DFT results

We ran PBE+D3(BJ) on Ag$_{2}$H$_{2}$PCl (Amm2, #38) (pressurized to 6 GPa) and found that its cell parameter a is 3.451 Å, its lattice constant b is 4.104 Å, its lattice constant c is 10.99 Å, its crystallographic density D$_{x}$ is 6.063 g/cm^3, its average nearest-neighbor distance ⟨d$_{NN}$⟩ is 1.912 Å and its minimum distance from Ag to its nearest neighbors is 2.062 Å. We ran PBEsol on YInN$_{2}$ (yttrium indium nitride) (Cm, #8) (+3.6% equibiaxial strain in (010)) and found that its cell parameter a is 17.85 Å, its lattice constant b is 3.331 Å, its lattice constant c is 6.057 Å, its crystallographic density D$_{x}$ is 6.805 g/cm^3, its average nearest-neighbor distance ⟨d$_{NN}$⟩ is 2.371 Å and its minimum distance from Y to its nearest neighbors is 2.380 Å. When TiRu$_{3}$O$_{8}$ (titanium ruthenium oxide) (P2/m, #10) (-2% equibiaxial strain in (001)) is calculated with PBEsol, the cell parameter a is 4.435 Å, the lattice constant b is 2.990 Å, the lattice constant c is 9.260 Å, the crystallographic density D$_{x}$ is 6.479 g/cm^3, the average nearest-neighbor distance ⟨d$_{NN}$⟩ is 1.935 Å and the minimum distance from O to its nearest neighbors is 1.914 Å. When In$_{4}$Te$_{2}$SeS (P3m1, #156) is calculated with PBE+D3(BJ), the cell parameter a is 4.149 Å, the lattice constant c is 16.83 Å, the crystallographic density D$_{x}$ is 5.463 g/cm^3, the average nearest-neighbor distance ⟨d$_{NN}$⟩ is 2.728 Å, the minimum distance from S to its nearest neighbors is 2.609 Å and the maximum first-shell S–neighbour separation r$_{max}$ is 2.609 Å. When the Sc-Ta-Fe compound ScTa$_{3}$Fe$_{8}$ (P3m1, #156) (spin-unpolarized) is calculated with PBE, the cell parameter a is 4.760 Å, the lattice constant c is 7.836 Å, the crystallographic density D$_{x}$ is 11.17 g/cm^3 and the average nearest-neighbor distance ⟨d$_{NN}$⟩ is 2.487 Å. We ran PBEsol on ordered Al$_{0.75}$Ga$_{0.25}$P (Cm, #8) (uniaxial strain ε = +3.6% along [010]) and found that its cell parameter a is 14.21 Å, its lattice constant b is 3.996 Å, its lattice constant c is 6.588 Å, its crystallographic density D$_{x}$ is 2.750 g/cm^3, its average nearest-neighbor distance ⟨d$_{NN}$⟩ is 2.364 Å and its minimum distance from Al to its nearest neighbors is 2.364 Å. When Ge2Si (P3m1) is calculated with PBE, the cell parameter a is 4.006 Å, the lattice constant c is 19.58 Å, the crystallographic density D$_{x}$ is 4.231 g/cm^3, the average nearest-neighbor distance ⟨d$_{NN}$⟩ is 2.431 Å and the shortest distance between silicon and a neighbouring atom is 2.361 Å. We ran PBE on Co3Ni2Si10 (C2/m) (-1.5% uniaxial strain along [010]) and found that its cell parameter a is 12.64 Å, its lattice constant b is 3.743 Å, its lattice constant c is 9.332 Å, its crystallographic density D$_{x}$ is 4.946 g/cm^3, its average nearest-neighbor distance ⟨d$_{NN}$⟩ is 2.308 Å and its minimum distance from Ni to its nearest neighbors is 2.321 Å. We ran rev-vdW-DF2 on Ga$_{2}$PCl (P3m1, #156) and found that its cell parameter a is 3.879 Å, its lattice constant c is 33.02 Å, its crystallographic density D$_{x}$ is 3.177 g/cm^3 and its average nearest-neighbor distance ⟨d$_{NN}$⟩ is 2.500 Å. When K$_{2}$Ag$_{2}$GeSe$_{4}$ (Fddd, #70) is calculated with PBE, the cell parameter a is 6.713 Å, the lattice constant b is 14.13 Å, the lattice constant c is 22.16 Å, the crystallographic density D$_{x}$ is 4.313 g/cm^3 and the average nearest-neighbor distance ⟨d$_{NN}$⟩ is 2.655 Å. Experiment gives K2Ag2GeSe4 (Fddd) a = 6.613, b = 13.776, c = 21.822 Å (on the paper's own axes). Experiment gives K2Ag2GeSe4 (orthorhombic) a density of 4.56 g/cm³ (X-ray density). We ran PBE on ScIn$_{3}$O$_{6}$ (scandium indium oxide) (P-3m1, #164) (uniaxial strain ε = +0.8% along [11-20]) and found that its cell parameter a is 3.538 Å, its lattice constant c is 12.54 Å, its crystallographic density D$_{x}$ is 5.895 g/cm^3, its average nearest-neighbor distance ⟨d$_{NN}$⟩ is 2.141 Å, its minimum distance from O to its nearest neighbors is 2.049 Å and its maximum first-shell O–neighbour separation r$_{max}$ is 2.286 Å. We ran PBEsol on Li$_{2}$NbBiO$_{6}$ (lithium niobium bismuth oxide) (R3, #146) (-1% equibiaxial strain in (0001)) and found that its cell parameter a is 5.292 Å, its lattice constant c is 14.35 Å, its crystallographic density D$_{x}$ is 5.895 g/cm^3, its average nearest-neighbor distance ⟨d$_{NN}$⟩ is 2.007 Å, its minimum distance from Nb to its nearest neighbors is 1.896 Å and its maximum first-shell Nb–neighbour separation r$_{max}$ is 2.122 Å. When Pb$_{4}$SnSeTe$_{4}$ (Imm2, #44) (uniaxial strain ε = +1.2% along [001]) is calculated with PBE, the cell parameter a is 4.548 Å, the lattice constant b is 6.473 Å, the lattice constant c is 23.22 Å, the crystallographic density D$_{x}$ is 7.467 g/cm^3, the average nearest-neighbor distance ⟨d$_{NN}$⟩ is 3.141 Å and the minimum distance from Sn to its nearest neighbors is 3.134 Å. When ordered ZnS$_{0.5}$Te$_{0.5}$ (P3m1, #156) (-0.75% equibiaxial strain in (11-20)) is calculated with PBEsol, the cell parameter a is 4.022 Å, the lattice constant c is 6.596 Å, the crystallographic density D$_{x}$ is 5.184 g/cm^3, the average nearest-neighbor distance ⟨d$_{NN}$⟩ is 2.392 Å, the minimum distance from Zn to its nearest neighbors is 2.305 Å and the maximum first-shell Zn–neighbour separation r$_{max}$ is 2.616 Å. When cubic strontium titanium trioxide is calculated with PBE, the cell parameter a is 3.932 Å, the crystallographic density D$_{x}$ is 5.011 g/cm^3, the average nearest-neighbor distance ⟨d$_{NN}$⟩ is 2.129 Å, the minimum distance from O to its nearest neighbors is 1.966 Å and the maximum first-shell O–neighbour separation r$_{max}$ is 1.966 Å. As measured, it has a = 3.904 Å (cubic perovskite, 300 K, X-ray diffraction) and a density of 5.13 g/cm³ (isometric, single crystal). When a nanosheet of PtSSe is calculated with PBE, the cell parameter a is 3.657 Å, the lattice constant b is 6.339 Å, the average nearest-neighbor distance ⟨d$_{NN}$⟩ is 2.443 Å and the separation of the outermost nuclei along the surface normal is 2.637 Å.